Computed values

1. NbTi3O8 (space group Cmmm), In_Ti defect (site 2 of 2), 1/6 substitution: r2SCAN meta-GGA unit-cell edge length a 6.611 angstrom, b lattice parameter 6.641 angstrom, c-axis length 6.069 angstrom, mean dopant-site bond length (CN = 6) 2.136 angstrom, per-atom volume change ΔV/V0 2.603 %
2. Pb2SSe (space group P4/nmm): DFT (PBEsol) unit-cell edge length a 4.245 angstrom, c-axis length 12.03 angstrom, D_calc 8.047 g/cm^3, average nearest-neighbor distance ⟨dNN⟩ 2.957 angstrom, minimum interatomic distance 2.928 angstrom
3. Sn4S7Se (space group R3m), Cl_S defect (site 2 of 3), 1/14 substitution: DFT-LDA unit-cell edge length a 7.353 angstrom, c-axis length 17.62 angstrom, mean dopant-site bond length (CN = 3) 2.739 angstrom, per-atom volume change ΔV/V0 0.206 %
4. FePt2Ni (space group P4/mmm), Mn_Fe defect, Mn doping level: 25%: DFT (PBE) unit-cell edge length a 3.866 angstrom, c-axis length 3.698 angstrom, mean dopant-site bond length (CN = 12) 2.708 angstrom, per-atom volume change ΔV/V0 0.556 %
5. Cu2InAlO4 (space group R-3m), Zn_Al defect, 1/4 substitution: r2SCAN meta-GGA unit-cell edge length a 3.109 angstrom, c-axis length 34.56 angstrom, mean dopant-site bond length (CN = 6) 2.142 angstrom, per-atom volume change ΔV/V0 2.244 %
6. Ba2TiMnO6 (space group Fm-3m), Pb_Ba defect, 1/8 substitution: DFT (PBEsol) (remark: not the ground state) unit-cell edge length a 7.821 angstrom, mean dopant-site bond length (CN = 12) 2.751 angstrom, per-atom volume change ΔV/V0 -0.553 %
7. delafossite CuAlO2 (space group R-3m), Zn_Cu defect, 1/7 substitution: r2SCAN meta-GGA unit-cell edge length a 2.842 angstrom, c-axis length 17.15 angstrom, mean dopant-site bond length (CN = 2) 1.993 angstrom, per-atom volume change ΔV/V0 0.993 %
8. In3GaSe2S2 (space group P3m1), Pb_Ga defect, doped at 1 in 4, biaxially strained by -3% in the (0001) plane: PBE+D3(BJ) unit-cell edge length a 3.770 angstrom, c-axis length 16.60 angstrom, mean dopant-site bond length (CN = 4) 3.033 angstrom, per-atom volume change ΔV/V0 0.014 %
9. GeBiSbTe4 (space group P21/m): rev-vdW-DF2 unit-cell edge length a 7.504 angstrom, b lattice parameter 4.323 angstrom, c-axis length 13.95 angstrom, D_calc 6.817 g/cm^3, average nearest-neighbor distance ⟨dNN⟩ 2.989 angstrom, β (conventional cell) 100.4 degrees
10. ZrN (space group P63/mmc), Bi substituting for Zr, 1 in 18: r2SCAN meta-GGA unit-cell edge length a 3.208 angstrom, c-axis length 5.522 angstrom, mean dopant-site bond length (CN = 6) 2.485 angstrom, per-atom volume change ΔV/V0 1.976 %
11. LaCu2Ge2 (space group I4/mmm), Ru_Cu defect, 1/10 substitution: r2SCAN meta-GGA unit-cell edge length a 4.234 angstrom, c-axis length 10.15 angstrom, mean dopant-site bond length (CN = 4) 2.447 angstrom, per-atom volume change ΔV/V0 0.602 %
12. Fe2Ga3Al3 (space group P2/m), Ge_Ga defect (site 2 of 3), 1/12 substitution: DFT (PBE) unit-cell edge length a 6.271 angstrom, b lattice parameter 6.526 angstrom, c-axis length 6.244 angstrom, mean dopant-site bond length (CN = 2) 2.295 angstrom, per-atom volume change ΔV/V0 -0.071 %
13. VTaSe4 (space group P-6m2), Sb_Se defect (next to 3 V), 6.25% Sb doping, -0.8% biaxial strain in the (0001) plane: PBE+D3(BJ) unit-cell edge length a 3.348 angstrom, c-axis length 12.07 angstrom, mean dopant-site bond length (CN = 3) 2.706 angstrom, per-atom volume change ΔV/V0 -0.578 %
14. Al2SeS (space group P63mc): PBE+D3(BJ) unit-cell edge length a 3.638 angstrom, c-axis length 16.01 angstrom, D_calc 2.985 g/cm^3, average nearest-neighbor distance ⟨dNN⟩ 2.384 angstrom, avg. interlayer spacing 8.005 angstrom
15. GeSi7 (space group Amm2): DFT (PBEsol) unit-cell edge length a 3.872 angstrom, b lattice parameter 7.732 angstrom, c-axis length 10.93 angstrom
16. Ta3SbO10 (space group Pm), N_O defect (site 1 of 10), N doping level: 10%: DFT (PBE) unit-cell edge length a 3.888 angstrom, b lattice parameter 3.883 angstrom, c-axis length 13.21 angstrom, mean dopant-site bond length (CN = 2) 2.051 angstrom, per-atom volume change ΔV/V0 0.709 %
17. 1T-TiSe2 (space group P-3m1), Ta substituting for Ti, under -3.6% of biaxial strain in the (0001) plane, 1 in 9: PBE+D3(BJ) unit-cell edge length a 3.357 angstrom, c-axis length 6.042 angstrom, mean dopant-site bond length (CN = 6) 2.557 angstrom, per-atom volume change ΔV/V0 0.717 %
18. HfZrO4 (space group Pc): DFT (PBEsol) unit-cell edge length a 5.056 angstrom, b lattice parameter 5.035 angstrom, c-axis length 5.240 angstrom, D_calc 8.310 g/cm^3, average nearest-neighbor distance ⟨dNN⟩ 2.063 angstrom, β (conventional cell) 90.16 degrees
19. InGa2PAs2 (space group P3m1), Si substituting for Ga (next to 1 As and 3 P), 1 in 8: DFT (PBE) unit-cell edge length a 4.119 angstrom, c-axis length 10.08 angstrom, mean dopant-site bond length (CN = 4) 2.392 angstrom, per-atom volume change ΔV/V0 0.031 %
20. rock-salt HfC (space group Fm-3m): DFT (PBE) unit-cell edge length a 4.658 angstrom, D_calc 12.52 g/cm^3, average nearest-neighbor distance ⟨dNN⟩ 2.329 angstrom, average distance between C and its 6 nearest neighbours 2.329 angstrom; vs lab value: a = 4.64 Å (powder, X-ray diffraction), density 12.7 g/cm³ (face-centred cubic, theoretical density)
21. potarite (PdHg) (space group P4/mmm): r2SCAN meta-GGA unit-cell edge length a 3.070 angstrom, c-axis length 3.748 angstrom; vs lab value: a = 3.03, c = 3.692 Å (diffraction)
22. Zn2SeTe (space group P-4m2), Bi_Te defect, 1/8 substitution: DFT (PBEsol) unit-cell edge length a 4.143 angstrom, c-axis length 5.878 angstrom, mean dopant-site bond length (CN = 4) 2.623 angstrom, per-atom volume change ΔV/V0 0.400 %
23. Si5CGe4 (space group R3m), Bi_Si defect (site 2 of 5), 1/15 substitution: DFT (PBEsol) unit-cell edge length a 3.812 angstrom, c-axis length 46.68 angstrom, mean dopant-site bond length (CN = 4) 2.661 angstrom, per-atom volume change ΔV/V0 3.193 %
24. β-Si3N4 (space group P63/m), C substituting for N (site 1 of 2), 1 in 16: DFT (PBEsol) unit-cell edge length a 7.690 angstrom, c-axis length 2.906 angstrom, mean dopant-site bond length (CN = 3) 1.815 angstrom, per-atom volume change ΔV/V0 1.436 %
25. Si6C5Ge (space group R3), P_Ge defect, 1/4 substitution: DFT (PBEsol) unit-cell edge length a 5.548 angstrom, c-axis length 15.79 angstrom, mean dopant-site bond length (CN = 4) 2.198 angstrom, per-atom volume change ΔV/V0 -0.791 %
26. PtAg3Cu4 (space group R3m): DFT (PBEsol) unit-cell edge length a 2.728 angstrom, c-axis length 51.88 angstrom, D_calc 11.51 g/cm^3, average nearest-neighbor distance ⟨dNN⟩ 2.587 angstrom, minimum interatomic distance 2.478 angstrom
27. ilmenite ZnSnO3, Cu_Zn defect, 1/8 substitution: DFT (PBEsol) unit-cell edge length a 5.313 angstrom, c-axis length 14.03 angstrom, mean dopant-site bond length (CN = 6) 2.133 angstrom, per-atom volume change ΔV/V0 -0.190 %
28. triclinic Mg2B2O5, Ga_Mg defect (site 2 of 2), Ga doping level: 12.5%: DFT (PBE) unit-cell edge length a 3.188 angstrom, b lattice parameter 6.243 angstrom, c-axis length 9.393 angstrom, mean dopant-site bond length (CN = 6) 2.247 angstrom, per-atom volume change ΔV/V0 2.494 %
29. HfZrTi2N4 (space group Cmmm), W_Hf defect, 1/4 substitution: DFT (PBE) unit-cell edge length a 6.259 angstrom, b lattice parameter 8.813 angstrom, c-axis length 3.125 angstrom, mean dopant-site bond length (CN = 6) 2.182 angstrom, per-atom volume change ΔV/V0 -1.085 %
30. Ga5AlP4As2 (space group P3m1), Pb_Ga defect (site 3 of 5), 1/15 substitution: DFT (PBE) unit-cell edge length a 3.978 angstrom, c-axis length 19.82 angstrom, mean dopant-site bond length (CN = 4) 2.687 angstrom, per-atom volume change ΔV/V0 2.461 %
31. GeSiO4 (space group Cmmm): DFT (PBEsol) unit-cell edge length a 6.066 angstrom, b lattice parameter 6.134 angstrom, c-axis length 2.783 angstrom, D_calc 5.283 g/cm^3, average nearest-neighbor distance ⟨dNN⟩ 1.809 angstrom, minimum interatomic distance 1.798 angstrom
32. VTiO4 (space group Cmmm): DFT (PBE) unit-cell edge length a 6.518 angstrom, b lattice parameter 6.578 angstrom, c-axis length 2.906 angstrom, D_calc 4.340 g/cm^3, average nearest-neighbor distance ⟨dNN⟩ 1.937 angstrom, minimum interatomic distance 1.928 angstrom